| formula | space group | system | method | remark | calculated least direct gap [eV] | measured |
|---|---|---|---|---|---|---|
| BiTeCl | P63mc | on the r2SCAN+rVV10 structure | DD-RSH-CAM with spin-orbit coupling | - | 1.06 | band gap 0.77 eV (an absorption edge that doping may raise slightly, at 5 K, by infrared transmission, on thin flakes) |
| wolframite InTaO4 | P2/c | - | revTPSS | - | 3.95 | - |
| In₂EuAs₂ | P6₃/mmc | - | PBE0 | - | 0.34 | In2EuAs2 (P63/mmc): band gap 0.1 eV (doped, infrared interband onset) |
| CdSb | Pbca | geometry: r2SCAN-rVV10 | G0W0@r²SCAN, plus r²SCAN's shift by spin-orbit coupling | - | 0.71 | - |
| AlCaSiN₃ | Cc | at the r²SCAN equilibrium geometry | G0W0@r²SCAN | - | 5.81 | AlCaSiN3 (alloy, Cmc21): band gap 5.0 eV |
| rock-salt NiO | - | based on the r²SCAN + U crystal structure | PBE0 | - | 5.76 | NiO (R-3m): band gap 4.0 eV (powder, O K-edge x-ray emission and absorption) |
| MnCu₆La₄S₁₀ | P-1 | - | PBE0 | - | 3.24 | - |
| stannite-type SnCdCu₂Se₄ | - | - | B3LYP | - | 0.79 | band gap 0.96 eV (tetragonal) |
| Pb₃B₃O₁₀N | Pnma | at the r²SCAN equilibrium geometry | an optimally tuned hybrid with spin-orbit coupling | - | 5.43 | - |
| tetragonal TlInSe2 | I4/mcm | on the r2SCAN+rVV10 structure | G0W0@r²SCAN, plus r²SCAN's shift by spin-orbit coupling | - | 1.33 | smallest direct gap 1.36 eV (TlSe type, single crystal, forbidden direct transition fit, optical absorption) |
| LuPrSe₃ | Cmcm | geometry: r2SCAN-rVV10 | HSE06 | 4f levels left out | 1.57 | - |
| tetragonal BiOI | P4/nmm | - | HSE06+D3 | - | 2.60 | smallest direct gap 1.94 eV (298 K, optical absorption) |